compound  space group  system  method  remark  ρ(300 K) [μΩ cm]  experiment
PtNiSi  P4/nmm  -  DFT (PBEsol)  -  10.1  PtNiSi (P-62m): resistivity 273 μΩ cm (polycrystal, 300 K, four-probe)
HfV$_{2}$WN$_{4}$  Pmm2  same cell size and shape as HfNb$_{2}$WN$_{4}$  DFT (PBEsol)  doubtful  96.2  -
YPdAl2  Cmcm  -  DFT (PBEsol)  -  29.7  -
MgYScIn  F-43m  -  r2SCAN meta-GGA  -  31.0  -
MoNi2Cu  P4/mmm  -  r2SCAN meta-GGA  -  11.1  -
Sc$_{2}$SeP  R$\bar{3}$m  -  r2SCAN meta-GGA  -  17.9  -
Ni$_{6}$InSn  P$\bar{6}$m2  -  r2SCAN meta-GGA  -  19.0  -
Ta5W2  R-3m  -  DFT (PBEsol)  -  12.0  -
Zr3CN2  P-3m1  on the lattice of Ti3CN2  r2SCAN meta-GGA  -  6.7  -
MgAuSn  F$\bar{4}$3m  same cell size and shape as MgCuSn  DFT (PBEsol)  -  5.0  -
rutile-type RuO$_{2}$  -  under +3.6% shear between [110] and [001]  r2SCAN meta-GGA  -  33.4  unstrained RuO2 (P42/mnm): resistivity 40 μΩ cm (298 K)
Hf$_{2}$CCd  R3m  -  DFT (PBEsol)  -  34.2  -
ScTi$_{2}$Ga$_{4}$  I4/mmm  -  DFT (PBEsol)  -  31.7  -
Sc$_{2}$CuSi$_{2}$  P4/mbm  same cell size and shape as Sc$_{2}$AgSi$_{2}$  DFT (PBEsol)  -  39.8  -
Hf$_{2}$AlN  P6$_{3}$/mmc  same cell size and shape as Ti$_{2}$AlN  DFT (PBEsol)  -  13.9  -
TaGeSi  C2/m  -  DFT (PBEsol)  -  10.4  TaGeSi (P6222): resistivity 60 μΩ cm (298 K)